## CdSe₂Sn (P4/mmm, tetragonal)
r2SCAN meta-GGA results
ΔH_f: -0.51 eV/atom

## Ir₅TaV₄ (P4/mmm, tetragonal)
MACE-MPA-0 (machine-learned potential) results
modulus of rigidity (Hill average): 116.4 GPa
polycrystalline Young's modulus (Hill): 304.4 GPa
elastic constant C11: 471.1 GPa
elastic constant C12: 126.4 GPa
elastic constant C13: 192.2 GPa
elastic constant C33: 409.2 GPa

## HgPb₄Se₅ (R3̄m, rhombohedral)
DFT (PBEsol) results
volume per atom: 27.2 Å3/atom

## F₆FeNb (Fm3̄m, cubic), FM ordering
DFT-LDA results
volume per atom: 15.5 Å3/atom
measured: F6FeNb (R-3): volume = 14.92 Å³/atom (diffraction)